{"formula": "Sr3Sc2Cu2O5Se2", "sg": "I4/mmm", "xc": "r2SCAN+D3(BJ)", "volume [Å³/atom]": 15.8}
{"formula": "tetragonal ZnCs₂Cl₄F", "sg": "P4/mmm", "xc": "r²SCAN", "density [g/cm³]": 3.264, "mean distance to the nearest neighbour [Å]": 2.592, "lattice constant a [Å]": 7.649, "lattice constant c [Å]": 4.278, "mean distance from F to its nearest neighbour [Å]": 2.139, "mean distance from Cl to its nearest neighbour [Å]": 2.384}
{"formula": "delafossite CuScO₂", "sg": "R-3m", "case": "-1.2% uniaxial strain along [0001]", "xc": "HSE", "calculated band gap [eV]": 3.62, "measured": "unstrained CuScO2 (3-layer polytype, R-3m): optical gap 3.88 eV (powder, UV-vis absorption spectra)"}
{"formula": "Al6TeO12", "sg": "R-3", "xc": "HSEsol", "calculated smallest direct gap [eV]": 5.826, "hole mass (harmonic mean over directions) [m_e]": 1.145, "shear modulus (Hill average) [GPa]": 129.7, "Young's modulus (Hill average) [GPa]": 330.9, "elastic constant C11 [GPa]": 421.5, "elastic constant C12 [GPa]": 149.8}
{"formula": "CsCl-type RuV", "xc": "r2SCAN-L", "density of states within about 0.4 eV of the Fermi level [states/eV per atom]": 1.679}
{"formula": "wurtzite cadmium telluride", "sg": "P6₃mc", "xc": "HISS", "volume [Å³/atom]": 34.8, "measured": "CdTe (F-43m): volume 34.01 Å³/atom (diffraction)"}
{"formula": "tetragonal ordered LiCaAs₀.₅P₀.₅", "sg": "P-4m2", "xc": "r²SCAN", "static dielectric constant": 9.9}
{"formula": "monoclinic GaAl₃As₂BiSb", "sg": "Cm", "xc": "GGA-PBEsol", "volume [Å³/atom]": 26.4}
{"formula": "orthorhombic Sn₃InAu₄", "sg": "Pmm2", "xc": "HSE", "lowest optical phonon at the zone centre (negative if imaginary) [cm⁻¹]": 32.01}
{"formula": "AlClBrI", "sg": "P21/m", "xc": "rVV10", "lowest optical phonon at the zone centre (negative if imaginary) [cm⁻¹]": 19.46}
{"formula": "tetragonal Al₂SiS", "sg": "I-42d", "xc": "HSE", "calculated smallest direct gap [eV]": 2.171}
{"formula": "cubic ZnCuYMg", "sg": "F-43m", "xc": "HISS", "elastic constant C44 [GPa]": 40.38, "Poisson's ratio (Hill average)": 0.275, "longitudinal speed of sound in a polycrystal [km/s]": 4.621, "transverse speed of sound in a polycrystal [km/s]": 2.573, "elastic Debye temperature [K]": 318.1}